According to learned potential, on a structure that it relaxed and DFT didn't, a (131) slab of Zn<sub>3</sub>PtPd<sub>2</sub> [Cmmm] has a MLIP adsorption energy E<sub>ads</sub> of C at the MLIP-relaxed geometry of 4.11 eV, an energy of adsorption of CH<sub>3</sub> from a machine-learning force field (MLFF) at the MLFF-relaxed geometry of 0.71 eV and an adsorption energy difference E<sub>ads</sub>(C) − E<sub>ads</sub>(CH<sub>3</sub>) from MLIP relaxations of 3.40 eV. According to PBE, CdPtBa [Pnma] has an average volume per atom of 27.1 Å3/atom. According to r2SCAN, BaTa2O3(AsO4)2 [R32] has a calculated density of 6.16 g/cc, a formation energy ΔE<sub>cp</sub> relative to the most competing phases of 20 meV per atom and an energy of cohesion of 5.87 eV per atom. According to r2SCAN, the (100) surface of SrIr2Al2 [P4/nmm] has a work function φ of 3.81 eV. As measured, InMnNi2 (Fm-3m) has an ordered moment of 3.7 μB (for Mn, 15 K, XMCD) and a saturation moment per atom of 1.11 μB (L2_1). At the r2SCAN level, L21 InMnNi<sub>2</sub> shows a largest atom-resolved magnetic moment of 3.85 Bohr magnetons, a saturation magnetic polarisation J<sub>s</sub> of 1.03 T, a magnitude of the spin polarization at the Fermi level of 58 % and an energy gain of the FM state over the most stable alternative spin configuration of 31 meV per magnetic atom. According to r²SCAN+rVV10, GaPdLi<sub>2</sub> [F-43m] has a computed E<sub>gap</sub> of 0.00 eV. At the r2SCAN level, FeDySi [P4/nmm] shows an E<sub>form</sub> of -0.56 eV per atom. In experiments on MnO2 (P42/mnm), the ordered moment is 2.34 μB (for Mn). According to r2SCAN, rutile manganese dioxide has a largest atom-resolved magnetic moment of 2.39 Bohr magnetons, a saturation magnetic polarisation J<sub>s</sub> of 0.00 T and an energy gain of the FM state over the most stable alternative spin configuration of -59 meV per magnetic atom.